Computed values

DFT (LDA) predicts that wurtzite Al<sub>0.75</sub>Sc<sub>0.25</sub>N containing 4.17 at.% boron relative to total cations (cell and ions relaxed to zero stress, single Al<sub>34</sub>Sc<sub>12</sub>B<sub>2</sub>N<sub>48</sub> SQS cell) (remark: not checked against measurements) has a unit-cell parameter a of 3.183 Å and a c-axis length of 4.902 Å. DFT-r2SCAN predicts that hexagonal Os<sub>3</sub>LuB<sub>2</sub> in P6/mmm has an a-axis lattice constant of 5.490 Å and a unit cell dimension c of 3.012 Å. Experimentally, it has a = 5.449, c = 3.058 Å (polycrystal, 295 K, powder XRD). r2SCAN+rVV10 gives layered hexagonal phase of Al<sub>0.75</sub>Sc<sub>0.25</sub>N with an indium cation fraction of 2.08%, constrained to stay flat (cell and ions relaxed to zero stress, single Al<sub>35</sub>Sc<sub>12</sub>InN<sub>48</sub> SQS cell) (remark: not checked against measurements) a unit-cell parameter a of 3.403 Å and a c-axis length of 4.267 Å. DFT-r2SCAN predicts that sphalerite-type AlN with 4.17% Ca occupancy of the cation sites and 4.17% O occupancy of the anion sites (cell and ions relaxed to zero stress, single Al<sub>46</sub>Ca<sub>2</sub>N<sub>46</sub>O<sub>2</sub> SQS cell) (remark: not checked against measurements) has a unit-cell parameter a of 4.400 Å. DFT-PBEsol predicts that wurtzite GaN with Zn on 4.17% of the cation sites and O on 4.17% of the anion sites (cell and ions relaxed to zero stress, single Ga<sub>46</sub>Zn<sub>2</sub>N<sub>46</sub>O<sub>2</sub> SQS cell) (remark: not checked against measurements) has a unit-cell parameter a of 3.185 Å and a c-axis length of 5.189 Å. DFT-r2SCAN predicts that polar Pca2₁ ZrO<sub>2</sub> containing Al on 6.25% of cation sites together with compensating O-site vacancies on 1.56% of O sites ((111)-oriented film at +1% biaxial strain, single Zr<sub>30</sub>Al<sub>2</sub>O<sub>63</sub> special quasirandom structure) (remark: not checked against measurements) has a unit-cell parameter a of 5.307 Å, a b-axis length of 5.067 Å and a c-axis length of 5.087 Å. DFT-r2SCAN gives wurtzite GaN with Mg on 4.17% of the cation sites and O on 4.17% of the anion sites (cell and ions relaxed to zero stress, single Ga<sub>46</sub>Mg<sub>2</sub>N<sub>46</sub>O<sub>2</sub> SQS cell) (remark: not checked against measurements) a unit-cell parameter a of 3.190 Å and a c-axis length of 5.187 Å. DFT-PBEsol predicts that Ca-Ti co-doped wurtzite Al<sub>0.67</sub>Sc<sub>0.33</sub>N with 4.17% Ca and 4.17% Ti on the cation sites (cell and ions relaxed to zero stress, single Al<sub>28</sub>Sc<sub>16</sub>Ti<sub>2</sub>Ca<sub>2</sub>N<sub>48</sub> SQS cell) (remark: not checked against measurements) has a unit-cell parameter a of 3.310 Å and a c-axis length of 4.974 Å. DFT-PBEsol gives HfO<sub>2</sub>:(La,Ta) in the polar Pca2₁ phase, on 6.25% and 6.25% of cation sites respectively ((001)-oriented film at -2% biaxial strain, single Hf<sub>28</sub>La<sub>2</sub>Ta<sub>2</sub>O<sub>64</sub> special quasirandom structure) (remark: not checked against measurements) a unit-cell parameter a of 5.146 Å, a b-axis length of 4.955 Å and a c-axis length of 5.152 Å. r2SCAN+rVV10 gives RP-structured Sr<sub>2</sub>HfO<sub>4</sub> (P42/ncm symmetry, relaxed to zero stress, a ≤ b along the ideal RP parent axes) a cell parameter a of 4.103 Å, a cell length b of 4.103 Å, a cell length c of 12.545 Å and a cell volume per formula unit of 105.59 Å^3. r2SCAN+rVV10 predicts that cerium-doped ZrO<sub>2</sub> in the polar Pca2_1 phase, Ce on 12.5% of cation sites ((001)-oriented film at +2% biaxial strain, single Zr<sub>28</sub>Ce<sub>4</sub>O<sub>64</sub> special quasirandom structure) (remark: not checked against measurements) has a unit-cell parameter a of 5.413 Å, a b-axis length of 5.215 Å and a c-axis length of 5.078 Å. DFT (LDA) gives layered hexagonal Al<sub>0.75</sub>Sc<sub>0.25</sub>N (layers constrained to be planar) co-doped with 4.17% Be on the cation sublattice and 4.17% O on the anion sublattice (cell and ions relaxed to zero stress, single Al<sub>34</sub>Sc<sub>12</sub>Be<sub>2</sub>N<sub>46</sub>O<sub>2</sub> SQS cell) (remark: not checked against measurements) a unit-cell parameter a of 3.363 Å and a c-axis length of 4.201 Å. DFT (LDA) gives cation-deficient wurtzite Zn<sub>0.67</sub>Mg<sub>0.33</sub>O with 2.08% of cation sites vacant to compensate Zr on 2.08% of cation sites (cell and ions relaxed to zero stress, single Zn<sub>30</sub>Mg<sub>16</sub>ZrO<sub>48</sub> SQS cell) (remark: not checked against measurements) a unit-cell parameter a of 3.231 Å and a c-axis length of 5.045 Å. r2SCAN+rVV10 predicts that anatase-phase TiO<sub>2</sub> in which 1 In and 1 Ta replace Ti atoms in a cell of 8 formula units (lowest-energy configuration found, relaxed to zero stress, space group P-42m, parent anatase axes with a ≤ b) (remark: not checked against measurements; its symmetry isn't settled) has a cell parameter a of 3.813 Å, a cell length b of 3.813 Å, a cell length c of 9.832 Å and a cell volume per formula unit of 35.74 Å^3. DFT-PBEsol gives a perovskite (SrTiO<sub>3</sub>)_4 cell with Zn occupying 1 and Nb occupying 2 of the Ti positions (stress-free P1 cell, most stable ordering found, pseudocubic frame with a ≤ b ≤ c) (remark: not checked against measurements) a cell parameter a of 3.955 Å, a cell length b of 3.968 Å, a cell length c of 3.978 Å, a cell volume per formula unit of 62.41 Å^3, an average bond angle at the anions bridging octahedra of 163.1 ° and a maximum deviation of the cell angles from 90° of 0.1 °. DFT-PBEsol predicts that Mo in Im-3m has an a-axis lattice constant of 3.130 Å. In the lab, it shows a = 3.15 Å (bcc, 298 K). DFT-HSE06 gives carbon-doped Hf<sub>0.5</sub>Zr<sub>0.5</sub>O<sub>2</sub> in the polar Pca2_1 phase, C on 3.12% of cation sites (cell and ions relaxed to zero stress, single Zr<sub>16</sub>Hf<sub>15</sub>CO<sub>64</sub> SQS cell) (remark: not checked against measurements) a unit-cell parameter a of 5.257 Å, a b-axis length of 5.053 Å and a c-axis length of 5.075 Å. DFT (LDA) gives polar Pca2₁ ZrO<sub>2</sub> containing Y on 6.25% of cation sites together with compensating O-site vacancies on 1.56% of O sites ((001)-oriented film at -3% biaxial strain, single Zr<sub>30</sub>Y<sub>2</sub>O<sub>63</sub> special quasirandom structure) (remark: not checked against measurements) a unit-cell parameter a of 5.064 Å, a b-axis length of 4.881 Å and a c-axis length of 5.175 Å. DFT-r2SCAN predicts that indium-doped Al<sub>0.67</sub>Sc<sub>0.33</sub>N, rocksalt phase, doping level 4.17% of cation sites (cell and ions relaxed to zero stress, single Al<sub>30</sub>Sc<sub>16</sub>In<sub>2</sub>N<sub>48</sub> SQS cell) (remark: not checked against measurements) has a unit-cell parameter a of 4.248 Å. DFT-r2SCAN predicts that polar Pca2₁ Hf<sub>0.5</sub>Zr<sub>0.5</sub>O<sub>2</sub> containing Er on 18.8% of cation sites together with compensating O-site vacancies on 4.69% of O sites (cell and ions relaxed to zero stress, single Hf<sub>13</sub>Zr<sub>13</sub>Er<sub>6</sub>O<sub>61</sub> SQS cell) (remark: not checked against measurements; the polar phase is strongly distorted; a more distorted form of the stress-free polar phase is lower) has a unit-cell parameter a of 5.253 Å, a b-axis length of 5.128 Å and a c-axis length of 5.136 Å. DFT-r2SCAN predicts that a random fcc Al0.833Ag0.167 alloy has an a-axis lattice parameter of 4.020 Å, an average Ag-Ag nearest-neighbor distance of 2.918 Å, an average Ag-Al bond length of 2.837 Å and an average Al-Al nearest-neighbor distance of 2.842 Å. DFT (LDA) gives CaTiO<sub>3</sub> (perovskite) ((111) film at 0% biaxial strain, space group Pnma, pseudocubic axes a ≤ b ≤ c) (remark: not checked against measurements) a cell parameter a of 3.750 Å, a cell length b of 3.783 Å, a cell length c of 3.783 Å, a cell volume per formula unit of 53.67 Å^3, an average bond angle at the anions bridging octahedra of 153.2 ° and a maximum deviation of the cell angles from 90° of 0.5 °. r2SCAN+rVV10 predicts that TiO<sub>2</sub> in the rutile structure with Pb on 1 of the Ti sites and F on 2 of the O sites in 8 formula units (stress-free Imm2 phase, lowest-energy configuration sampled, parent rutile axes ordered a ≤ b) (remark: not checked against measurements) has a cell parameter a of 4.951 Å, a cell length b of 4.951 Å, a cell length c of 2.991 Å, a cell volume per formula unit of 36.12 Å^3 and a maximum deviation of the cell angles from 90° of 9.8 °. DFT (LDA) gives rock salt GaN with Dy on 8.33% of the cation sites (stress-free, one quasi-random Ga44Dy4N48 cell) (remark: not checked against measurements) a unit-cell parameter a of 4.254 Å.